DFT-r2SCAN gives tetragonal W2RuPt9 [P4/mmm, tetragonal] a volume of 15 Å³ per atom.
MS2 gives Pb2GaNbO6 [Fm-3m] a volume of 12 Å³ per atom.
r2SCAN+D3(BJ) gives monoclinic MgGeO3 [P21/m, monoclinic] a volume of 12 Å³ per atom. Experiment gives MgGeO3 (C2/c) a volume of 10.88 Å³/atom (293 K, diffraction).
DFT-PBEsol predicts that monoclinic Ni2GaS3 [Cm, monoclinic] (Cm ordering) has a volume of 16 Å³ per atom.
PET-OMAD-S (machine-learned potential) gives triclinic MgGa2SSe3 [P1, triclinic] (+2% strain applied along the [001] axis) a volume of 24 Å³ per atom.
r2SCAN+D3(BJ)+SOC gives orthorhombic C7BrF4N [Pna21, orthorhombic] (2 GPa) a volume of 12 Å³ per atom. As measured, C7BrF4N (Pna21) at ambient pressure has a volume of 14.34 Å³/atom (180 K, diffraction).
PET-OMat-S (machine-learned potential) gives orthorhombic MnFePtNi5 [Amm2, orthorhombic] a volume of 12 Å³ per atom.
r2SCAN-L gives hexagonal YPd2Al [P63/mmc, hexagonal] a volume of 19 Å³ per atom.
PET-OMat-S (machine-learned potential) gives tetragonal MgRh4ZnGa2 [I-4m2, tetragonal] a volume of 14 Å³ per atom.
PET-MAD-S 1.6+D3(BJ) (machine-learned potential) predicts that orthorhombic CF4 [Cmc21, orthorhombic] (2 GPa) has a volume of 11 Å³ per atom. Measurements on CF4 (C2/c) at ambient pressure find a volume of 13.32 Å³/atom (diffraction).
DFT-PBEsol gives monoclinic Ag2AuSn4 [C2/m, monoclinic] a volume of 23 Å³ per atom.
PET-OMat-S (machine-learned potential) predicts that cubic CsNbN2 [Fd-3m, cubic] has a volume of 23 Å³ per atom.